Calculated properties

L10 NiPt (space group P4/mmm)
functional: EAM (force field)
volume: 12.6 Å³/atom

MgS (space group P3m1), neutral Mg vacancy (site 3 of 8), 64-atom cell
functional: DFT (r2SCAN)
calculated widest gap near the Fermi level: 3.041 eV
calculated gap between filled and empty levels: 0.428 eV

AlBN2 (space group P3m1), C substituting for N (next to 1 Al and 3 B), under -1% of biaxial strain in the (0001) plane, 5.56% C
functional: DFT (PBEsol)
remark: doubtful
net spin moment of the cell: 0.099 μB
largest spin moment on one atom: 0.026 μB

MnZnTe2 (manganese zinc telluride), (10-10) slab, approx. thickness 11 Å, Se instead of the outermost Te
functional: PW91
density of states within about 0.2 eV of the Fermi level: 0.337 states/eV per atom
spin polarisation near the Fermi level: 7.48 %
largest spin moment on one atom: 4.093 μB

intermetallic MnFeNi2 (space group I-4m2), (100) surface, 7.1-Å-thick slab
functional: DFT (PBE)
mean distance to the nearest neighbour: 2.455 Å
distance between the film's outermost nuclei: 5.570 Å
shortest distance between two atoms: 2.414 Å

Y5Sc3In4N12 (space group I-4m2)
functional: r2SCAN+rVV10
electron effective mass: 0.29 m_e

rock-salt vanadium(IV) carbide
functional: DFT (PBEsol)
density of states within about 0.4 eV of the Fermi level: 0.538 states/eV per atom

fcc nickel
functional: DFT (LDA)
magnetic moment: 0.63 μB/atom
experimental value: saturation moment per atom 0.6158 μB (0 K, saturation magnetisation)

intermetallic Fe2CoNi (space group Imm2)
functional: PET-OMat-S (machine-learned potential)
volume: 11.2 Å³/atom

SnC (tin monocarbide) (space group P6_3mc), point defect B_{C} (site 1 of 2), site fraction 1/16
functional: DFT (r2SCAN)
lattice constant a: 3.574 Å
lattice constant c: 11.74 Å
mean distance from the doped site to its 4 nearest neighbours: 2.213 Å
change in volume per atom: 0.902 %

CuO (copper monoxide) (space group P4_2/mmc), point defect V_{O} (q = 0), 32-atom simulation cell, O-rich chemical potentials
functional: DFT (PBEsol)
formation energy: 2.15 eV

ordered W0.5Mo0.5S2 (space group P-6m2)
functional: hybrid DFT (HSE06)
calculated widest gap near the Fermi level: 1.362 eV
calculated gap between filled and empty levels: 1.362 eV
experimental value: W0.5Mo0.5S2 (alloy, P63/mmc): band gap 1.4 eV (photoluminescence at ambient conditions)

ordered Mg0.5Zn0.5O (space group R-3m), point defect F_{O} (next to 3 Mg and 3 Zn), site fraction 1/16
functional: DFT (PBE)
lattice constant a: 3.058 Å
lattice constant c: 30.09 Å
mean distance from the doped site to its 6 nearest neighbours: 2.281 Å
change in volume per atom: 2.632 %

low cristobalite (silicon(IV) oxide), (001) surface, 12.4-Å-thick slab
functional: MACE-MPA-0 (machine-learned potential)
surface energy: 1.89 J/m2
experimental value: SiO2 (phase not stated): mean surface energy 0.287 J/m²

PbSnO3 (lead metastannate) (space group Cmcm), (110) surface, 12.4-Å-thick slab
functional: PBEsol0
calculated smallest direct gap: 3.555 eV
experimental value: bulk PbSnO3 (Fd-3m): band gap 2.8 eV (powder, UV-vis diffuse reflectance)

3R-WS2 (space group R3m), sheet, 2 layers
functional: rev-vdW-DF2
mean distance to the nearest neighbour: 2.416 Å
height between the outermost atoms: 9.363 Å
mean spacing of the layers: 6.209 Å

ε-Cu3Sn (space group Pmmn), (100) surface, 8.5-Å-thick slab
functional: DFT (LDA)
remark: doubtful: it includes the strain energy of another functional's geometry
surface energy: 1.52 J/m2

Rb2SnBr2Cl4 (space group I4/mmm)
functional: DFT (PBEsol)
remark: doubtful
hole mass (harmonic mean over directions): 1.212 m_e

Hg4ZnCdTe6 (mercury zinc cadmium telluride) (space group C2)
functional: DFT (PBE)
volume: 32.5 Å³/atom

9R elemental lithium, point defect Y_{Li} (site 1 of 2), site fraction 1/48
functional: DFT (PBEsol)
substitution energy: 0.95 eV

zinc-blende FeN (space group F-43m), (110) surface, 8.9 Å film
functional: DFT (r2SCAN)
remark: doubtful
surface energy: 1.80 J/m2

hexagonal graphite (carbon), 2D sheet, 2 ML
functional: hybrid DFT (HSE06)
work function: 4.28 eV
experimental value: C (graphene, P63/mmc): work function 4.34 eV (monolayer, film)

ordered W0.5Mo0.5S1.5Se0.5 (space group P3m1), point defect S_{Mo} (q = 0) (next to 6 S), 36-site supercell, all Δμ = 0 relative to the elemental phases
functional: DFT (LDA)
remark: doubtful: it includes the strain energy of another functional's geometry
formation energy: 5.57 eV

HfZrSe4 (space group I-4m2), (100) surface, 7.9 Å film
functional: DFT (PBEsol)
calculated band gap: 0.39 eV

ZrO2 (zirconium(IV) oxide) (space group Pca2_1), (100) surface, 7.9-Å-thick slab
functional: DFT (PBEsol)
mean distance to the nearest neighbour: 2.019 Å
distance between the film's outermost nuclei: 7.163 Å
shortest distance between two atoms: 2.013 Å

Ga4N2PAs (space group P3m1), point defect Ga_{P} (q = 0), 32-site supercell, all Δμ = 0 relative to the elemental phases
functional: DFT (PBEsol)
remark: doubtful: it includes the strain energy of another functional's geometry
formation energy: 1.57 eV

ordered Ga0.25Al0.75N (space group Pm)
functional: PET-OMAD-S (machine-learned potential)
volume: 10.7 Å³/atom

hexagonal Pd2Ge (space group P-62m), (10-10) surface, 5.8-Å-thick slab
functional: rev-vdW-DF2
remark: doubtful: it includes the strain energy of another functional's geometry
surface energy: 1.48 J/m2

FeOCl-type zirconium nitride iodide, 2D sheet, 2 ML
functional: PBE0@PBE
calculated smallest direct gap: 3.196 eV

intermetallic TiTaAl2 (space group Pmmm), (110) surface, 9.3-Å-thick slab
functional: MACE-MPA-0 (machine-learned potential)
surface energy: 1.74 J/m2

ZrSi2 (zirconium disilicide) (space group Fddd), (110) surface, 4.4-Å-thick slab
functional: DFT (PBEsol)
remark: doubtful: it includes the strain energy of another functional's geometry
surface energy: 2.02 J/m2

PbSnSe2 (space group R-3m)
functional: hybrid DFT (HSE06)
calculated smallest direct gap: 0.214 eV